With r2SCAN+rVV10, we obtain for BaLa$_{2}$O$_{4}$ (R-3m, no. 166) a bulk modulus of 109 GPa.

With r2SCAN+rVV10, we obtain for a (100)-oriented surface of defect chalcopyrite In$_{2}$Se$_{4}$Zn a surface energy of 0.62 J/m².

With r2SCAN meta-GGA, we obtain for Ni$_{5}$Pt$_{3}$ (Cmmm, no. 65) a largest atomic moment of 0.94 μB, a magnetisation of 0.63 T, a size of the spin polarisation at Fermi level of 71 % and a lead of parallel spins over the best other order of 39 meV per magnetic atom.

Calculations on Cu$_{3}$NiRe$_{2}$Ti$_{3}$ (I4mm, no. 107) with r2SCAN, from the Fermi surface yield a mean plasma frequency of 2.98 eV.

With r2SCAN meta-GGA, we obtain for a (010)-oriented surface of Ge$_{3}$HfSc$_{2}$ (Cmcm, no. 63) a work function of 3.10 eV.

With DFT (PBEsol), we obtain for B$_{4}$C$_{17}$Ti$_{14}$W$_{4}$ (R-3m, no. 166) a volume of 9.7 Å³ per atom.

With r2SCAN meta-GGA, we obtain for Ga$_{2}$O$_{8}$RbSbTi (P4$_{2}$/m, no. 84) a shear modulus of 56 GPa and a Young's modulus of 148 GPa.

With r2SCAN meta-GGA, we obtain for FeInPt$_{2}$ (P4/mmm, no. 123) a formation energy of -0.36 eV per atom.

With r2SCAN meta-GGA, we obtain for Pd$_{9}$Sc$_{2}$Ta (P4/mmm, no. 123) a net magnetic moment of 0.00 μB per atom.

With LDA against the same mixture relaxed again, we obtain for C$_{3}$S$_{2}$V$_{4}$ (P-3m1, no. 164) (compare: mixture) an energy in LDA above the mixture of its competing phases of 52 meV per atom.

With r2SCAN meta-GGA, we obtain for a (110)-oriented surface of As$_{2}$K$_{3}$La (Ibam, no. 72) a surface energy of 0.33 J/m².

Experiment gives O2Si (amorphous, fused quartz) a bulk modulus of 36.4 GPa (ultrasonic). Calculations on O$_{2}$Si (Ia-3d, no. 230) with r2SCAN meta-GGA yield a bulk modulus of 101 GPa.

In experiments on Br5Pb2Rb (I4/mcm), the optical gap is 3.51 eV (tetragonal layered, powder, optical absorption spectroscopy). Calculations on Br$_{5}$Pb$_{2}$Rb (I4/mcm, no. 140) with HSE06 hybrid DFT yield a calculated band gap of 3.82 eV.

Calculations on Bi$_{5}$Br$_{4}$I$_{4}$La$_{3}$O$_{8}$ (Cmm2, no. 35) with r2SCAN+rVV10 yield a formation energy of -1.95 eV per atom.

With r2SCAN meta-GGA, we obtain for As$_{2}$HfK$_{2}$O$_{8}$ (P-3, no. 147) a bulk modulus of 41 GPa.

With r2SCAN+U, we obtain for a (110)-oriented surface of CaMnO$_{6}$Si$_{2}$ (C2/c, no. 15) a surface energy of 0.85 J/m².

Calculations on Al$_{8}$F$_{48}$InNa$_{6}$Rb$_{17}$ (R3m, no. 160) with r2SCAN meta-GGA yield a volume of 15.1 Å³ per atom.

As measured, Cu3Pd (P4/mmm) has a volume of 12.50 Å³/atom (diffraction). Calculations on Cu$_{3}$Pd (I4/mmm, no. 139) with r2SCAN meta-GGA yield a volume of 12.4 Å³ per atom.

With DFT (PBEsol), we obtain for a (0001)-oriented surface of Al$_{2}$Co$_{6}$Ga$_{7}$Ir$_{2}$ (P-3m1, no. 164) (NM calculation) a work function of 4.70 eV.

Calculations on KHf2SbS6 (P-31m) with r2SCAN meta-GGA yield a density of 4.16 g/cm³ and a cohesive energy of 4.83 eV/atom.

With r2SCANh, we obtain for Bi$_{2}$CdGeO$_{6}$ (Pc, no. 7) a formation energy of -1.43 eV per atom.

With r2SCAN meta-GGA, we obtain for HfO$_{7}$V$_{2}$ (Pa-3, no. 205) a density of 3.73 g/cm³, an energy above competing phases of -43 meV/atom and a cohesive energy of 6.48 eV/atom.

With r2SCAN meta-GGA, we obtain for B$_{8}$ClN$_{3}$Sc$_{8}$ (P3m1, no. 156) a shear modulus of 158 GPa and a Young's modulus of 364 GPa.

With r2SCANh, we obtain for Sr16Sn7TeO32 (P2/m) a calculated band gap of 2.47 eV.